DFT results

GGA-PBE gives NaSnSb(10-10) [P6₃mc, No. 186] (14.9 Å film) a work function of 4.20 eV.

r²SCAN predicts that the (001) surface of Pd [Fm-3m] (7.8 Å film) has a work function of 5.08 eV. Experimentally, Pd (Fm-3m) has a work function of 5.12 eV (given as chemical potential of solid metal).

PBEsol+D3(BJ) gives Au₃Cd₂(001) [C2/m, No. 12] (9.5 Å film) a work function of 4.50 eV.

GGA-PBEsol predicts that a sheet of C [R-3m] (1 layer) has a work function of 4.58 eV. Experimentally, C (graphene, P63/mmc) has a work function of 4.6 eV (monolayer).

GGA-PBE predicts that ordered FeGe₀.₅Si₀.₅(100) [P2₁, No. 4] (4.6 Å film) has a work function of 4.47 eV.

r²SCAN predicts that rhombohedral Ni₃S₂(10-11) (12.2 Å film) has a work function of 4.68 eV.

GGA-PBE predicts that a thin film exposing the (100) face of NiPt (about 9 Å thick ({111} on the underlying cubic axes)) has a work function of 5.41 eV.

GGA-PBE gives a thin film exposing the (11-20) face of TlPb (about 10 Å thick ({110} on the underlying cubic axes), with Sn for the outermost Pb) a work function of 3.66 eV.

GGA-PBEsol gives a F-for-O substitution in a sheet of Tl₂O (1 in 12) (remark: doubtful) a work function of 3.78 eV.

GGA-PBE gives Co₂NiSi₆(100) [Immm, No. 71] (5.7 Å film) a work function of 4.87 eV.

GGA-PBEsol predicts that Au(001) [I4/mmm, No. 139] (10.1 Å film) has a work function of 4.92 eV. In the lab, Au (fcc, Fm-3m) shows a work function of 5.47 eV (single crystal, (001) face).

GGA-PBE gives ordered Ta₀.₂₅Nb₀.₇₅N(11-20) [P-6m2, No. 187] (6.0 Å film) a work function of 3.86 eV.

r²SCAN predicts that a thin film exposing the (001) face of ordered W₀.₅Mo₀.₅ (about 9 Å thick ({110} on the underlying cubic axes), with Nb for the outermost Mo) has a work function of 4.69 eV.

GGA-PBE predicts that cubic double perovskite Ba₂CaOsO₆(110) (11.9 Å film) has a work function of 3.51 eV.

rVV10 predicts that the (001) surface of Pt [Fm-3m] (13.9 Å film) has a work function of 5.93 eV. As measured, Pt (Fm-3m) has a work function of 5.6 eV (approximate value).

GGA-PBE gives ordered Mg₀.₆Zn₀.₄O(100) [C2/m, No. 12] (8.7 Å film) a work function of 5.07 eV.

r²SCAN gives TiAl(11-20) [P-6m2, No. 187] (4.3 Å film) a work function of 3.77 eV.

GGA-PBE predicts that Si₂CGe(100) [P-4m2, No. 115] (5.2 Å film) has a work function of 4.72 eV.

GGA-PBE gives a sheet of MoReSe4 a work function of 4.37 eV.

PBE+D3(BJ) predicts that a 2D sheet of Pd₅AlI₂ [I4/mmm, No. 139] (2 layers) has a work function of 4.42 eV.

r2SCAN+SOC predicts that a thin film exposing the (001) face of PdAu₂ (about 12 Å thick, with Ag for the outermost Au) has a work function of 4.19 eV.

r²SCAN predicts that a thin film exposing the (100) face of Zr₃Si₂ (about 11 Å thick) has a work function of 3.52 eV.

WC gives a thin film exposing the (001) face of TiC (about 9 Å thick, with Hf for the outermost Ti) a work function of 3.82 eV.

GGA-PBE predicts that D019 Mg₃Sn(0001) (15.6 Å film) has a work function of 3.68 eV.

GGA-PBEsol gives Ag(001) [Fm-3m, No. 225] (18.2 Å film) a work function of 4.39 eV. In experiments on it, the work function is 4.64 eV (fcc, single crystal, (001) face).

PBE+D3(BJ) gives a 2D sheet of HfSTe [P3m1, No. 156] (4 layers) (remark: doubtful) a work function of 4.64 eV.

HSE03 gives MgMnMo₂N₄(11-20) [P-3m1, No. 164] (5.7 Å film) (remark: doubtful: this k-mesh is coarse for a metal) a work function of 4.09 eV.

PBE+D2 predicts that Cu₄Al(0001) [R-3m, No. 166] (10.4 Å film) has a work function of 4.78 eV.

r2SCAN+rVV10 predicts that the (100) surface of CaAg [Cmcm] (6.2 Å film) has a work function of 3.34 eV.

DFT-LDA gives TiSi(100) [Cmmm, No. 65] (3.6 Å film) a work function of 3.98 eV.

DFT-LDA predicts that WMoGe₂Si₂(110) [P4mm, No. 99] (9.3 Å film) has a work function of 4.60 eV.

GGA-PBE gives a thin film exposing the (001) face of TiAl₂ (about 12 Å thick, with Si for the outermost Al) a work function of 3.87 eV.